First-principles data

[HSEsol] AgCrZrS₄ (P2/m, monoclinic), cell parameters taken from AgCrZrSe₄: calculated band gap = 1.7 eV
[GFN1-xTB (tight binding)] ordered Ge₀.₁₂₅Si₀.₈₇₅ (P4̄m2, tetragonal), -1% (001) biaxial strain: calculated band gap = 0.3 eV
[HSE06] GeOSe (P2₁3, cubic): calculated band gap = 0.0 eV
[HSE06@PBE] NaLuS₂ (R3̄m, rhombohedral): calculated band gap = 3.4 eV
[GW (G0W0@PBE)] SnO2 (P42/nmc): calculated band gap = 1.8 eV [experimental value: SnO2 (rutile, P42/mnm): band gap = 3.8 eV (powder, UV-vis-NIR diffuse reflectance)]
[HSE06] GeSi₂C₃ (P3m1, trigonal): calculated band gap = 2.8 eV
[optB88-vdW] Ba₃Ti₂SnO₉ (P4/mmm, tetragonal): calculated band gap = 1.8 eV
[rev-vdW-DF2] AlB₃N₂As₂ (Pmm2, orthorhombic), under 2 GPa pressure: calculated band gap = 0.4 eV
[PBE0] antiferrodistortive SrTiO₃: calculated band gap = 4.1 eV [experimental value: band gap = 3.26 eV (perovskite, single crystal, 3 K, optical absorption)]
[optB88-vdW] GeSb₂SeTe₃ (R3m, rhombohedral), ε = -2.25% along [112̄0], all other strain components zero: calculated band gap = 0.2 eV
[r2SCAN] cubic Fe₃O₄, cell parameters taken from Ga₃O₄: calculated band gap = 0.0 eV
[r2SCAN+rVV10] GaBNAs (P6̄m2, hexagonal), under 2 GPa pressure: calculated band gap = 0.0 eV
[HSE06@PBE] ordered Sn₀.₂₅Ge₀.₂₅Si₀.₅O₂ (Pm, monoclinic), -1.5% (100) biaxial strain: calculated band gap = 4.5 eV
[HSE06@PBE] ordered Hg₀.₅Zn₀.₅S (R3m, rhombohedral): calculated band gap = 1.3 eV
[r2SCAN] 4H-ZnS, input structure: variant 2 in space group P63mc: calculated band gap = 2.8 eV [experimental value: band gap = 3.85 eV (4H)]
[HSE06] LaNbO₄ (P4̄m2, tetragonal): calculated band gap = 2.8 eV [experimental value: LaNbO4 (monoclinic fergusonite, C2/c): band gap = 4.35 eV (powder, UV-vis diffuse reflectance)]
[rSCAN] Pb₃ZrTi₂O₉ (P4mm, tetragonal), (001) in-plane biaxial strain of +2%, no out-of-plane cell relaxation: calculated band gap = 2.0 eV
[HSE06] NbMo2ReS8 (P3m1), -1.5% biaxial strain in the (0001) plane: calculated band gap = 0.0 eV
[SCAN] CaPbZr₂O₆ (Amm2, orthorhombic), under 16 GPa pressure: calculated band gap = 3.2 eV
[PBEsol] YSc2Ga3N6 (C2): calculated band gap = 1.4 eV
[PBEsol] NiPd₃Ge₄ (Pm, monoclinic), +2.4% (001) biaxial strain: calculated band gap = 0.0 eV
[PBE0@PBE] KAgGeF₆ (F4̄3m, cubic), cell parameters taken from KAgSiF₆: calculated band gap = 4.9 eV
[B3LYP] ordered Hf₀.₅Zr₀.₅O₂ (P4̄m2, tetragonal), -1% [001] uniaxial strain: calculated band gap = 6.1 eV
[PBE] AuAlO₂ (R3m, rhombohedral), under 4.5 GPa pressure: calculated band gap = 0.0 eV